Al$_{2}$Ge$_{2}$Y (space group P-3m1)
functional: vdW-DF2
volume: 22.6 Å³/atom
experiment: volume 20.52 Å³/atom (diffraction)

rock-salt InAs (space group Fm-3m)
functional: HISS
volume: 22.5 Å³/atom
experiment: InAs (F-43m): volume 27.79 Å³/atom (diffraction)